Calculated properties

DFT-r2SCAN gives L10 TiGa a magnetic moment per atom of 0.00 μ_B/atom. PBEsol+DMFT at 600 K with a fixed double counting, paramagnetic predicts that NiFe2Se3 (space group Pmmn) (double counting: fixed, kelvin: 600) has a DMFT-calculated electronic gap of the paramagnet of 0.0 eV, a DMFT persistent local moment of 1.80 μ_B and an instantaneous local moment (DFT+DMFT) of 2.45 μ_B. r2SCAN+U gives La5Cr5O14 (space group C2) a ρ of 6.67 g/cm3 and a signed distance to the hull of all other phases (positive above) of 51 meV atom⁻¹. AFQMC on cohesion (against r2SCAN) predicts that alpha-B₂O₃ has an AFQMC correction to E_coh of -0.09 eV per atom. DFT-r2SCAN gives GdNbSiN₄ (space group Cmcm) a heat of formation of -1.25 eV per atom. HSE06+D3 gives PtN₂O₇ (space group P1̄) a calculated band-gap energy of 3.32 eV. r2SCAN+U gives VB₂O₄ (space group Pccn) a maximum magnetic moment on an individual atom of 2.33 μ_B, a volume magnetization μ_0M of 0.00 T and a FM stabilisation energy against the most favourable competing order of -7 meV per magnetic atom. When Mg2SiO4 (Pnma) is measured, the Young's modulus is 198 GPa (296 K, from the bulk modulus and Poisson's ratio measured by Chung). When Mg2SiO4 (forsterite, Pnma) is measured, the shear modulus is 82 GPa (298 K, polycrystalline average). DFT-r2SCAN predicts that Mg₂SiO₄ (space group P1) has an elastic shear modulus of 49 GPa and a Young's modulus of 100 GPa. r2SCAN with spin-orbit coupling, self-consistent predicts that Fe₃Sb (space group P6₃/mmc) has a MCA constant K from self-consistent r2SCAN calculations of 1.56 MJ/m³ and a magnetocrystalline anisotropy energy (MAE) per magnetic atom from self-consistent r²SCAN calculations of 0.187 meV. DFT-r2SCAN predicts that Na₂BeO₂ (space group Fmmm) has a heat of formation of -1.92 eV per atom. DFT-HSE06 gives YAlO₃ (space group Imma) a calculated band-gap energy of 6.02 eV. r2SCAN+rVV10 predicts that TiSn₃Sb₅ (space group P4̄3n) has a calculated band-gap energy of 0.00 eV. DFT-r2SCAN gives Tc₂ZnSi₃ (space group P4mm) a magnetic moment per atom of 0.00 μ_B/atom. r2SCAN+rVV10 predicts that AuGaTiS4 (space group P-1) has a magnetic moment per atom of 0.00 μ_B/atom. r2SCAN+rVV10 gives MnNb₂S₄ (space group P3̄m1) a heat of formation of -1.21 eV per atom. r2SCAN+rVV10 gives Ag4MnSO3 (space group P-3m1) a calculated band-gap energy of 0.00 eV. DFT-r2SCAN predicts that Ta₃N₄ (space group C2/c) has a heat of formation of -1.31 eV per atom. r2SCAN+rVV10 gives Ni₂MoS₅ (space group P6̄m2) a ρ of 4.72 g/cm3, a signed distance to the hull of all other phases (positive above) of 119 meV atom⁻¹, a cohesive energy of 4.46 eV per atom and a D(E_F) of 0.32 per eV per atom. r2SCAN+U predicts that CuFeO₂F (space group P4/nmm) has a magnetic moment per atom of 0.00 μ_B/atom. r2SCAN+rVV10 predicts that Tl2SnS2 (space group P-3m1) has an atomic volume of 27.5 Å3/atom. G0W0 with spin-orbit coupling predicts that Ge₅Si₃O₁₆ (space group C2) has a calculated band-gap energy of 7.70 eV. r2SCAN+U gives Cu3AlO6 (space group Pmma) a ρ of 5.39 g/cm3, a signed distance to the hull of all other phases (positive above) of 141 meV atom⁻¹ and a D(E_F) of 0.09 per eV per atom. vdW-DF3-opt2 predicts that Sb3Te2S (space group P-3m1) has a heat of formation of -0.15 eV per atom. DFT-r2SCAN predicts that Al₂WO₅ (space group P2₁/c) has an atomic volume of 9.5 Å3/atom. r2SCAN+rVV10 predicts that Au₂RuTe₃ (space group P6₃/mmc) has a heat of formation of 0.14 eV per atom. DFT-r2SCAN predicts that Na2TcPb (space group F-43m) (no spin) has a heat of formation of 0.59 eV per atom. DFT-r2SCAN predicts that Ge2O(BO3)2 (space group Cm) has an atomic volume of 16.0 Å3/atom. r2SCAN+rVV10 predicts that CaMg₃Hg₂Bi₄ (space group P2/m) has a ρ of 7.76 g/cm3, a signed distance to the hull of all other phases (positive above) of 116 meV atom⁻¹, a cohesive energy of 2.22 eV per atom and a D(E_F) of 0.07 per eV per atom. DFT-r2SCAN predicts that V₄Mn₃Ga (space group Im3̄m) has an elastic shear modulus of 80 GPa and a Young's modulus of 190 GPa. DFT-r2SCAN predicts that the (110) face of RbAu (space group Fm3̄m) has a surface energy γ of 0.19 J/m2. r2SCAN+rVV10 predicts that SbSe₂ (space group C2/m) (no spin) has a calculated band-gap energy of 0.91 eV. r2SCAN+rVV10 predicts that NiSc₂Se₅ (space group P1) has a ρ of 4.92 g/cm3, a signed distance to the hull of all other phases (positive above) of 115 meV atom⁻¹ and a cohesive energy of 4.61 eV per atom.